Calculated properties

BLYP run on trigonal BaTa2O6 in P-31m, trigonal, under biaxial strain of +0.8% in the (0001) plane finished: strain-induced change in total energy = 1.737 meV/atom, average of the two in-plane principal stresses (tension taken as positive) = 2.123 GPa
DFT-r2SCAN run on Ag3Al in Pm-3m, on the lattice of Ag3In finished: intrinsic resistivity at 300 K = 10.7 μΩ-cm [measured: unstrained Ag3Al (P4332): resistivity = 36.4 μΩ cm (298 K, printed as conductivity)]
DFT-r2SCAN run on tetragonal AgCuGa2Se4 in I-4, tetragonal, at 4 gigapascals finished: unit-cell edge length a = 5.682 Å, c = 10.93 Å, density = 5.896 g/cc, mean nearest-neighbour distance = 2.407 Å, mean Ga-site bond distance (CN = 4) = 2.393 Å
DFT (LDA) run on orthorhombic AuAg in Pmmn, orthorhombic finished: mean atomic volume = 16.5 Å³/atom
DFT-PBEsol run on triclinic NaAgCdSiS2Se2 in P1, triclinic finished: calculated direct gap Eg,dir = 1.372 eV
DFT-r2SCAN run on ZrTa3C4 in I4/mmm finished: unit-cell edge length a = 4.516 Å, c = 9.033 Å, density = 12.30 g/cc, mean nearest-neighbour distance = 2.248 Å
DFT-r2SCAN run on trigonal Cu2HfP2 in P-3m1, trigonal, at 8 gigapascals finished: volumetric strain = -4.962 %
PET-MAD-S 1.6 (machine-learned potential) run on orthorhombic KInS in Cmcm, orthorhombic finished: lowest ω_opt(Γ) (< 0 if imaginary) = 55.04 cm^-1
vdW-DF2 run on BaAg2AlS4 in I222 finished: mean atomic volume = 25.1 Å³/atom
PET-OMat-S (machine-learned potential) run on trigonal CdMg7S5Se3 in P3m1, trigonal finished: C44 = 14.49 GPa, ν_VRH = 0.350, longitudinal wave speed cL in a polycrystal = 5.053 km/s, isotropic aggregate VS = 2.430 km/s, θD from the mean sound velocity = 278.6 K
DFT (LDA) run on cubic HgY in Pm-3m, cubic finished: mean atomic volume = 23.8 Å³/atom [measured: volume = 24.92 Å³/atom (diffraction)]
AM05 run on tetragonal LiCd2InTe4 in I-42m, tetragonal finished: formation enthalpy = -0.51 eV/atom
DFT (LDA) run on GaAl4N2P3 in I-4m2, +1.6% biaxial strain in the (001) plane (remark: doubtful: the gap is so narrow that the bands may be crossed or inverted) finished: calculated direct gap Eg,dir = 0.019 eV
DFT-PBEsol run on monoclinic CsAuTe2Se in C2/c, monoclinic finished: K0 = 16 GPa
AM05 run on hexagonal SrZnGa in P6_3/mmc, hexagonal finished: mean atomic volume = 24.2 Å³/atom
DFT-r2SCAN run on Zn2AlBiO6 in R3, -3% biaxial strain in the (11-20) plane finished: calculated direct gap Eg,dir = 1.456 eV
SevenNet-l3i5 (machine-learned potential) run on rhombohedral BaMg2As2O8 in R-3, rhombohedral (remark: without LO-TO splitting) finished: highest phonon wavenumber at q = 0 (without LO–TO splitting) = 863 cm^-1
SevenNet-l3i5 (machine-learned potential) run on MnIr2 in Cmmm, +2.4% uniaxial strain along [010] (remark: without LO-TO splitting) finished: highest phonon wavenumber at q = 0 (without LO–TO splitting) = 266 cm^-1
DFT-r2SCAN run on Nb2Mo3 in R-3m finished: calculated bandgap energy = 0.00 eV
DFT (LDA) run on rhombohedral ScGeSbTe4 in R3m, rhombohedral, under biaxial strain of +1.5% in the (0001) plane finished: mean atomic volume = 29.0 Å³/atom
DFT-r2SCAN run on tetragonal LaSn2Sb in P4/mmm, tetragonal (remark: doubtful) finished: Fermi velocity averaged over the Fermi surface = 7.192 10⁵ m/s
DFT-HSE06 run on rhombohedral Hf2TaCN in R3m, rhombohedral, lattice parameters set to Hf2ZrCN values finished: calculated bandgap energy = 0.00 eV
PET-MAD-S 1.6 (machine-learned potential) run on ZrAl2 in P6/mmm finished: mean atomic volume = 18.0 Å³/atom
SOGGA run on HgZn4STe4 in R3m finished: formation enthalpy = -0.32 eV/atom